Computed values

Sc2Pt3Si5 in Ibam; r2SCAN; ρ$_{calc}$: 8.36 g cm⁻³; E$_{hull}$ (compound itself excluded from the hull): 36 meV per atom; cohesive energy: 5.72 eV/atom; N(E$_{F}$): 0.25 per eV per atom
Ti2V2C3 in C2/m, interstitial Be; r2SCAN; interstitial beryllium binding energy: -1.76 eV; relaxation volume of one Be interstitial: 4.9 Å³; change in total cell magnetisation on addition of one beryllium atom: 0.00 μ_B
Sr$_{32}$V$_{7}$WN$_{32}$ in P1; r2SCAN; rigidity modulus: 34 GPa; Young's modulus: 88 GPa
monoclinic BiAlB2O6 in C2, (001) surface plane; r2SCAN; specific surface energy: 0.9 J m⁻²
AgSbBr4 in C2/c, neutral Sb vacancy; r2SCAN+rVV10; change in total cell magnetization due to one vacancy: 0.00 μ_B
ordered Hf$_{0.125}$Zr$_{0.875}$O$_{2}$ in P1; r2SCAN; rigidity modulus: 108 GPa; Young's modulus: 277 GPa
CeNi$_{2}$Cu$_{2}$Al in Cmmm; r2SCAN; V/N: 15 Å³/atom
CdAu$_{4}$Ge$_{2}$S$_{7}$ in Cc; HSE06; V/N: 24 Å³/atom
Co$_{2}$MnIn in Fm$\bar{3}$m; r2SCAN; ρ$_{calc}$: 8.67 g cm⁻³; E$_{hull}$ (compound itself excluded from the hull): 141 meV per atom; cohesive energy: 3.74 eV/atom; N(E$_{F}$): 0.41 per eV per atom
Al7W8MoO32 in Cm; r2SCAN+U; rigidity modulus: 113 GPa; Young's modulus: 292 GPa
(100)-oriented Mn$_{3}$Fe$_{3}$Ga$_{2}$ surface in Pmmm; r2SCAN; specific surface energy: 1.9 J m⁻²
SrGd$_{2}$O$_{4}$ in Pnma; r2SCAN+rVV10; max. atomic moment: 6.85 μ_B; μ_0M_s: 0.00 T; energy of the lowest non-ferromagnetic order relative to the ferromagnetic state: -4 meV per magnetic atom; vs lab value: ordered moment = 6.8 μB (for Gd, 1.6 K, powder neutron diffraction)
Bi2MgO6 in P42/mnm; r2SCAN; rigidity modulus: 70 GPa; Young's modulus: 181 GPa
Ca3Au2Pb3 in P-62m, (11-21) surface; r2SCAN (remark: on the Pb side of (11−21), C next to Ca, H to Ca and Pb); r²SCAN barrier height ΔE‡ for dissociating adsorbed CH$_{4}$: 1.70 eV; r²SCAN barrier height E$_{b}$ for dissociative chemisorption of gaseous CH$_{4}$: 1.533 eV; dissociative chemisorption energy of CH$_{4}$ with fragments on neighbouring sites at the r²SCAN level: 1.34 eV; energy of the CH$_{4}$ dissociation transition state with the r2SCAN functional: 1.53 eV
(001)-oriented HfVAs surface in Pnma; r2SCAN; work function: 3.9 eV
NiGa7(BF4)8 in P1; r2SCAN; bulk modulus B: 11 GPa
(110)-oriented ordered Cd$_{0.5}$Zn$_{0.5}$Te surface in I$\bar{4}$2d; band alignment in G0W0 (on r2SCAN's bands); IP (G0W0, most stable surface): 6.24 eV; E$_{vac}$ − E$_{CBM}$ (G_0W_0): 4.18 eV
(041)-oriented La$_{3}$Pt$_{2}$Zn$_{3}$ surface in Cmcm; r2SCAN; specific surface energy: 0.9 J m⁻²
BeGa2Te4 in I-4; HSE06; calculated energy band gap: 1.6 eV
BaSrFe4O8 in P-31m, (10-11) surface; r2SCAN+U; specific surface energy: 1.2 J m⁻²
ThAs2 in Pnma, (210) surface; r2SCAN; non-dissociative N$_{2}$ adsorption energy with the r2SCAN functional: -0.31 eV
(010)-oriented Sc$_{2}$ZrN$_{3}$ surface in Immm; r2SCAN; work function: 2.1 eV
Cu$_{8}$ScIn$_{7}$Se$_{8}$S$_{8}$ in C2; r2SCANh; V/N: 23 Å³/atom
(011)-oriented Pt$_{3}$Si surface in Pnma; r2SCAN; DFT-r2SCAN CO adsorption energy: -1.834 eV
(121)-oriented olivine-type calcium thiosilicate surface; r2SCAN+rVV10; specific surface energy: 0.7 J m⁻²
cubic antiperovskite Sr$_{3}$BiN; r2SCAN+rVV10; net magnetic moment μ: 0.0 Bohr magnetons per atom
Sm$_{2}$Pd$_{4}$Ga$_{3}$ in Cmce; r2SCAN; V/N: 18 Å³/atom
Hf5O2N5 in C2/m, interstitial P; r2SCAN; interstitial phosphorus binding energy: -4.15 eV; relaxation volume of one P interstitial: 11.0 Å³; change in total cell magnetisation on addition of one phosphorus atom: 0.00 μ_B
Ag4SnSe5 in P21/c; r2SCAN+rVV10; V/N: 22 Å³/atom
CoCr2Se4 in C2/m; r2SCAN; max. atomic moment: 2.81 μ_B; μ_0M_s: 0.00 T; energy of the lowest non-ferromagnetic order relative to the ferromagnetic state: -44 meV per magnetic atom
Sc$_{2}$CBi in P6$_{3}$/mmc; r2SCAN+rVV10; net magnetic moment μ: 0.0 Bohr magnetons per atom
(0001)-oriented AlGeTe surface in R$\bar{3}$m; r2SCAN+D4; specific surface energy: 0.1 J m⁻²